WC run on C3Nb4P [#166] (remark: doubtful: it includes the strain energy of another functional's geometry) finished: heat of formation = -0.69 eV atom⁻¹
mBEEF run on GeLi2Se4Sr [#121] finished: heat of formation = -1.26 eV atom⁻¹
PBEsol run on Co2IrSc [#123] finished: heat of formation = -0.25 eV atom⁻¹
LDA run on Hf3NbS8 [#166] (remark: doubtful: it includes the strain energy of another functional's geometry) finished: heat of formation = -1.53 eV atom⁻¹
SevenNet-0 (machine-learned potential) run on Zr4TiIn5 [P4/mmm] finished: heat of formation = -0.29 eV atom⁻¹
r2SCAN run on Ni3Si2V [#187] finished: heat of formation = -0.26 eV atom⁻¹
PBEsol run on CuY2Zn2 [#12] finished: heat of formation = -0.32 eV atom⁻¹
PET-MAD-S 1.6 (machine-learned potential) run on CdPbS2 [#156] finished: heat of formation = -0.62 eV atom⁻¹
rev-vdW-DF2 run on Br3H3Ti2 [#38] finished: heat of formation = -0.69 eV atom⁻¹
rSCAN run on FePt3 [P4/mmm] (remark: not the ground state) finished: heat of formation = -0.22 eV atom⁻¹ [measured: FePt3 (Pm-3m): formation enthalpy = -82.78 kJ/mol (high-temperature direct synthesis calorimetry)]
HSE06 run on Ge2MgO5Sn2 [#8] (remark: doubtful: it includes the strain energy of another functional's geometry) finished: heat of formation = -1.40 eV atom⁻¹
PBEsol run on Fe4Ge4Hf2Nb [#71], spins ferromagnetic finished: heat of formation = -0.45 eV atom⁻¹
LDA run on As2NiSrW [#119] finished: heat of formation = -0.47 eV atom⁻¹
LDA run on HfS6Zr2 [#164] finished: heat of formation = -1.50 eV atom⁻¹
mBEEF run on Ta2P3 [C2/m] (remark: doubtful: it includes the strain energy of another functional's geometry) finished: heat of formation = -0.50 eV atom⁻¹
PET-OMat-S (machine-learned potential) run on ZrFe2Pd9 [P4/mmm] finished: heat of formation = -0.35 eV atom⁻¹